First-principles data

When Nb₃Al₅ (Pmmm) ((001)-plane biaxial strain: +0.75%) is calculated with DFT (PBEsol), the longest distance from Al to its first shell of neighbours is 3.015 Å and the strain normal to the (001) plane is -0.737 %.
We ran Tersoff (force field) on GeSi₂ (C2/m) ([100] axis strained uniaxially by +1.2%) and found that its volume is 21.0 Å³/atom.
When LaH₂F (P6/mmm) (uniaxially strained by -3% along [112̄0], zero transverse strain) is calculated with PW91, the energy relative to the unstrained cell is 5.911 meV/atom and the uniaxial stress, positive in tension is -3.381 GPa.
When CaTiFe₄ (F4̄3m) is calculated with DFT (PBE) (remark: doubtful), the magnetic moment is 0.88 μB/atom.
Experimentally, unstrained ZnS (F-43m) has a highest zone-centre phonon of 277.5 cm⁻¹ (16 K, Raman scattering). When zincblende zinc(II) sulfide (F4̄3m) ([110], [001] shear strain component = +3%) is calculated with DFT (PBEsol) (remark: without LO-TO splitting), the highest zone-center phonon is 283 cm-1.
When a freestanding sheet of hafnium(IV) selenide (uniaxial strain εyy = +2.4%, y in-plane and ⊥ shortest lattice vector) is calculated with DFT (PBEsol), the ionization potential is 5.48 eV.
When Ti2S3O (Amm2) (+1.6% uniaxial strain along [010]) is calculated with DFT-LDA (remark: doubtful: it includes the strain energy of another functional's geometry), the energy relative to the unstrained cell is 5.446 meV/atom.
When niccolite (nickel monoarsenide) is calculated with DFT (PBEsol), the density of states within about 0.2 eV of the Fermi level is 0.592 states/eV per atom and the mean Fermi velocity is 5.228 10⁵ m/s.
We ran DFT (PBEsol) on HgZn3S3Te (Cm) (remark: without LO-TO splitting) and found that its highest zone-center phonon is 297 cm-1.
When HfZrO4 (P-4m2) (+0.8% biaxial strain in the (001) plane) is calculated with DFT-LDA, the volume is 10.8 Å³/atom.
We ran DFT (PBE) on Co4HfZrSi4 (C2/m) and found that its volume is 13.4 Å³/atom.
When HfNb₃S₈ (P3̄m1) is calculated with GFN1-xTB (tight binding) (remark: doubtful: it relaxed to a cell whose proportions differ from the given one's by over 8%), the density of states within about 0.4 eV of the Fermi level is 0.945 states/eV per atom.